{"formula": "MgPtCuSn", "sg": "F-43m", "xc": "MS2", "remark": "doubtful: it includes the strain energy of another functional's geometry", "ΔEf [eV per atom]": -0.42}
{"formula": "AgTeO", "sg": "P1", "case": "-3% biaxial strain in the (001) plane, other dimensions held", "xc": "r2SCAN meta-GGA", "total (electronic + ionic) dielectric constant": 15.0}
{"formula": "AgCuScAlS4", "sg": "I-4", "xc": "PET-OMAD-S (machine-learned potential)", "ΔEf [eV per atom]": -0.97}
{"formula": "Ta₂WSi₆", "sg": "C222", "xc": "DFT (PBEsol)", "Debye temperature ΘD from the average sound velocity [K]": 555.2}
{"formula": "rutile-type ruthenium(IV) oxide", "xc": "r2SCAN meta-GGA", "D(E) averaged from about 0.4 eV below to about 0.4 eV above EF [states/eV per atom]": 0.602}
{"formula": "ScV₂Ga₄", "sg": "I4/mmm", "xc": "DFT (PBEsol)", "phonon contribution to the basal-plane electrical resistivity at 300 K [μΩ-cm]": 30.21, "c-axis electron-phonon resistivity at 300 K [μΩ-cm]": 23.83, "electron-phonon coupling parameter": 0.273, "electron mean free path at 300 K [nm]": 6.503}
{"formula": "ZnO", "sg": "P42/mmc", "xc": "LDA+U", "D(E) averaged from about 0.2 eV below to about 0.2 eV above EF [states/eV per atom]": 0.034}
{"formula": "LaYRh₂", "sg": "Pm", "xc": "DFT (PBEsol)", "atomic volume [Å³/atom]": 21.5}
{"formula": "cesium silver bismuth chloride double perovskite", "sg": "Fm-3m", "lab value": "volume 31.43 Å³/atom (293 K, diffraction)", "xc": "SevenNet-0+D3(BJ) (machine-learned potential)", "atomic volume [Å³/atom]": 31.6}
{"formula": "LiMgPtSb", "sg": "F-43m", "xc": "HSE06 hybrid DFT", "atomic volume [Å³/atom]": 16.9}
{"formula": "Ag₂Cu₂TiTe₄", "sg": "I-42m", "case": "+1.5% biaxial strain in the (001) plane, other dimensions held", "xc": "PET-MAD-S 1.6 (machine-learned potential)", "remark": "without LO-TO splitting", "highest phonon wavenumber at q = 0 (without LO–TO splitting) [cm-1]": 262}
{"formula": "HfCuNi", "sg": "I4mm", "xc": "PET-OMat-S (machine-learned potential)", "ΔEf [eV per atom]": -0.36}
{"formula": "cadmium aluminate", "sg": "P-42m", "xc": "HSE06 hybrid DFT", "computed VBM–CBM gap [eV]": 4.12}
{"formula": "Ca₂Ge₂PAs₃", "sg": "C2", "xc": "DFT (PBEsol)", "lowest Γ-point phonon frequency excluding acoustic modes (imaginary reported as negative) [cm-1]": 49.43}
{"formula": "MgHgZn₂Se₄", "sg": "P3m1", "xc": "r2SCAN meta-GGA", "lowest Γ-point phonon frequency excluding acoustic modes (imaginary reported as negative) [cm-1]": 25.80}
{"formula": "NbRu2Mo3", "sg": "Amm2", "xc": "HSE06 hybrid DFT", "atomic volume [Å³/atom]": 15.2}
{"formula": "ordered Hg₀.₇₅Zn₀.₂₅S", "sg": "R3m", "xc": "SevenNet-0 (machine-learned potential)", "ΔEf [eV per atom]": -0.27}
{"formula": "MgZnSi₂Sb₃P", "sg": "P1", "case": "-1.6% uniaxial strain along [001]", "xc": "HSE06 hybrid DFT", "lowest Γ-point phonon frequency excluding acoustic modes (imaginary reported as negative) [cm-1]": 60.92}
{"formula": "Sr₃CaAu₄As₄", "sg": "C2/m", "xc": "PBEsol+D3(BJ)", "remark": "doubtful: it includes the strain energy of another functional's geometry", "ΔEf [eV per atom]": -0.94}
{"formula": "K2TeO3", "sg": "P321", "xc": "r2SCAN meta-GGA", "ΔEf [eV per atom]": -1.63}
{"formula": "SrCoO2", "sg": "P3121", "xc": "HSE06 hybrid DFT", "highest spin magnetic moment among all atomic sites [μB]": 2.549}
{"formula": "Mg2ZrO4", "sg": "C2/m", "xc": "r2SCAN meta-GGA", "remark": "without LO-TO splitting", "highest phonon wavenumber at q = 0 (without LO–TO splitting) [cm-1]": 726}
{"formula": "ordered AuTe₀.₅Se₀.₅", "sg": "Cmc2₁", "xc": "DFT (PBEsol)", "ρ_calc [g/cm³]": 10.10, "average distance from each atom to its closest neighbor [Å]": 2.584, "a-axis length [Å]": 4.154, "cell parameter along the b axis [Å]": 11.53, "unit-cell parameter c [Å]": 8.242, "avg. distance from Se to its 4 NNs [Å]": 2.708}
{"formula": "SrRh2P2", "sg": "I4/mmm", "case": "on the lattice of BaRh2P2", "xc": "DFT (PBEsol)", "D(E) averaged from about 0.2 eV below to about 0.2 eV above EF [states/eV per atom]": 0.576}